First-principles data

| Compound | Space group | System | Functional | Remark | Result | lab value |
|---|---|---|---|---|---|---|
| Sc3AsS2Se4 | Cm, No. 8 | +1.5% axial strain in the [010] direction | HSE03 | - | calculated min. direct gap 1.496 eV | - |
| ZrCu2SiGe | Cmcm | - | r²SCAN | - | average distance from Ge to its 5 nearest neighbors 2.387 Å | - |
| Bi2In6Ca3Sb | C2/m, No. 12 | - | PET-OMat-S (machine-learned potential) | - | transverse sound velocity vt of the polycrystalline aggregate 1.232 km/s; θD from the mean sound velocity 135.4 K | - |
| PdAuIn2 | Fm-3m | - | PBEsol | - | mean atomic volume 18 Å³/atom | - |
| GaAlB3N5 | R3m | - | LDA | - | mean atomic volume 8 Å³/atom | - |
| SnGaCo | F-43m, No. 216 | - | LDA | - | formation energy from the elements -0.2 eV per atom | - |
| Sc2InYN4 | Cmmm | - | LDA | doubtful | low-frequency dielectric constant 108 | - |
| MnP-type IrSi | - | - | r²SCAN | - | mean atomic volume 14 Å³/atom | volume 13.99 Å³/atom (diffraction) |
| NiIn2 | Fm-3m | - | SevenNet-l3i5 (machine-learned potential) | - | formation energy from the elements -0.1 eV per atom | - |
| TiZnO3 | Cmc2_1, No. 36 | - | r²SCAN | - | softest optical mode frequency at q = 0 (negative if unstable) 48.35 cm-1; relative permittivity εr (electronic contribution, averaged over directions) 5.485; zero-frequency electronic refractive index (directional average) 2.342 | - |
| SnZrS2Se2 | Imm2, No. 44 | - | HSE06 | - | calculated min. direct gap 0.716 eV | - |
| HfSnSi2O8 | Cmmm, No. 65 | - | r²SCAN | - | formation energy from the elements -2.7 eV per atom | - |